compound, symmetry, system, theory, remark, result, measured
Ni5As, C2/m, "arsenic-site antimony, 1/6 substitution", DFT-PBEsol, -, substitutional energy 0.5 eV, -
Ta2Mo9, P-1, "(001) surface, 13.6 Å film", DFT-HSE06, -, "near-Fermi-level density of states (DOS, window half-width ≈ 0.2 eV) 0.573 states/eV per atom", -
KIO2F2, Pca21, "iodine-site iridium, 1/4 substitution", DFT-PBEsol, "doubtful: the moment doesn't fit the electron count, so bands are partly filled on this k-mesh", calculated largest energy gap near the Fermi level 1.241 eV; calculated highest occupied to lowest unoccupied eigenvalue gap 0.000 eV, -
(001)-oriented Ni4Cu4Zn surface, I4/mmm, film thickness 3.6 Å, DFT-PBEsol, -, "near-Fermi-level density of states (DOS, window half-width ≈ 0.2 eV) 1.495 states/eV per atom", -
Nb3B2, P4/mbm, "S substituting for B, 1 in 12", DFT-PBEsol, -, substitutional energy 0.0 eV, -
Ca2LaZn3, P4/mmm, "(110) surface, 10.2 Å film", r2SCAN+SOC, -, "near-Fermi-level density of states (DOS, window half-width ≈ 0.2 eV) 0.858 states/eV per atom", -
Ti2MnIr2CoAl2, P-4m2, "Re substituting for Mn, 1 in 4", r2SCAN+rVV10, doubtful, "near-Fermi-level density of states (DOS, window half-width ≈ 0.4 eV) 0.386 states/eV per atom; DOS spin polarization near E_F 12.34 %; M_tot per cell 9.865 μ_B; largest atomic spin magnetic moment 3.375 μ_B", -
MgPtPd2, P4/mmm, "palladium-site copper, 1/16 substitution", DFT-HSE06, -, "near-Fermi-level density of states (DOS, window half-width ≈ 0.4 eV) 0.550 states/eV per atom", -
Ca3LaAl8, R3m, "neutral aluminum vacancy (site 4 of 4), 48-atom supercell, referenced to the pure elements", r2SCAN-L, doubtful: it includes the strain energy of another functional's geometry, formation energy 1.4 eV, -
SrIrNiZn, R3m, "neutral zinc vacancy, 32-atom supercell, referenced to the pure elements", DFT-r2SCAN, -, formation energy 1.5 eV, -
ZrTa2C3, I4/mmm, -, r2SCAN+rVV10, doubtful: it includes the strain energy of another functional's geometry, enthalpy of formation -0.8 eV/atom, -
(11-20)-oriented NbAu2Ag surface, R3m, film thickness 8.7 Å, DFT-HSE06, -, "near-Fermi-level density of states (DOS, window half-width ≈ 0.2 eV) 0.466 states/eV per atom", -
Sc3ZnN, Imma, "neutral zinc antisite on the nitrogen site, 30-atom supercell, referenced to the pure elements", PET-OMat-S (machine-learned potential), -, formation energy 7.5 eV, -
Sc2AlNbO7, Cm, "(010) surface, 13.3 Å film", DFT-PBEsol, -, E_vac − E_VBM 6.3 eV, -
ZnN6, C2, -, PET-OMat-S (machine-learned potential), -, compression modulus 15 GPa, -
(110)-oriented SrCaAuAg surface, F-43m, film thickness 7.9 Å, DFT-HSE06, -, calculated bandgap energy 0.0 eV, -
SnI2O6F2, P21, "isolated sheet, 2L", HSE06+D3, -, calculated bandgap energy 4.8 eV, bulk SnI2O6F2 (P21): band gap 4.08 eV
Fe3RuGa2, P1, -, PET-OMat-S (machine-learned potential), -, G_H 47.62 GPa; VRH Young's modulus 127.2 GPa; Γ-point frequency of the computational cell's topmost phonon branch 273.8 cm⁻¹; ΔH_mix relative to Fe2Ga (Cmcm) and Ru2Ga (Cmcm) 25.64 meV per atom; ν (Hill average) 0.336; aggregate compressional wave velocity V_P 4.710 km s⁻¹, -
Mg3CrN4, Pmn21, "nitrogen-site silicon (site 1 of 3), Si doping level: 6.25%", DFT-r2SCAN, -, M_tot per cell 1 μ_B; largest atomic spin magnetic moment 0.903 μ_B, -
wolframite-type InVO4, P2/c, -, r2SCAN+D3(BJ), -, calculated largest energy gap near the Fermi level 1.994 eV; calculated highest occupied to lowest unoccupied eigenvalue gap 1.994 eV, -
LiSnAs, R-3m, "neutral tin antisite on the arsenic site, 24-atom supercell, referenced to the pure elements", WC, doubtful: it includes the strain energy of another functional's geometry, formation energy 0.9 eV, -
A15 Mo3Al, Pm-3n, -, optB88-vdW, -, "near-Fermi-level density of states (DOS, window half-width ≈ 0.4 eV) 0.455 states/eV per atom", -
Rb2PdBr3I, Amm2, -, DFT-PBEsol, -, compression modulus 11 GPa, -
GaN, P42/mnm, "neutral nitrogen vacancy, 32 atoms/cell", DFT-r2SCAN, -, average outward movement of the atoms coordinating the defect site -0.057 Å; largest host-atom relaxation distance 0.112 Å, -
Ba2LaTaO6, R-3, -, DD-r2SCANH, -, calculated largest energy gap near the Fermi level 6.099 eV; calculated highest occupied to lowest unoccupied eigenvalue gap 6.099 eV, -
Rh7Ga, Fm-3m, "Cd substituting for Ga, 1 in 4", DFT-HSE06, -, substitutional energy 1.9 eV, -
La3YGa4, P4/mmm, "neutral lanthanum antisite on the yttrium site, 32 atoms/cell", DFT-r2SCAN, -, average outward movement of the atoms coordinating the defect site 0.132 Å; largest host-atom relaxation distance 0.185 Å, -
(10-10)-oriented Cu3Al surface, P63/mmc, film thickness 8.9 Å, PET-OMat-S (machine-learned potential), -, surface energy 1.4 J/m2, -
K2AuI5, C2/m, -, vdW-DF-cx, doubtful: it includes the strain energy of another functional's geometry, enthalpy of formation -1.1 eV/atom, -
Si3CGe2, Imm2, "neutral C interstitial, 30-atom cell, from the pure elements", DFT-r2SCAN, -, formation energy 1.7 eV, -
Co2AgCu, R-3m, -, EAM (force field), without LO-TO splitting, highest phonon wavenumber at q = 0 (without LO–TO splitting) 268 cm⁻¹, -
KOsOCl4, C2/m, "sheet, 1 layer", r2SCAN+D3(BJ), doubtful, "near-Fermi-level density of states (DOS, window half-width ≈ 0.2 eV) 0.600 states/eV per atom; DOS spin polarization near E_F -60.94 %; largest atomic spin magnetic moment 0.219 μ_B", -